Computed values

DFT (PBE) predicts that YCo3B2 [P6/mmm] has an average volume per atom of 10.9 Å3/atom. Measurements on it find a volume of 11.01 Å³/atom (diffraction).

RPBE predicts that CeRu₂Si₂ [I4/mmm, No. 139] has a formation energy of -0.86 eV per atom.

r2SCAN+D3 predicts that Zn₂P₂S₆ [C2/m, No. 12] has a unit-cell parameter a of 5.937 angstrom, a unit cell dimension b of 10.282 angstrom, a lattice constant c of 6.733 angstrom and an interaxial angle β of 106.99 deg. Experiment gives Zn2P2S6 (C2/m) a = 5.958, b = 10.325, c = 6.765 Å (monoclinic layered, single crystal, single-crystal XRD, on the paper's own axes).

DFT (PBE) predicts that eta-AuSn4 [Ccce] has an average volume per atom of 26.3 Å3/atom. Experimentally, AuSn4 (Aea2) has a volume of 24.84 Å³/atom (diffraction).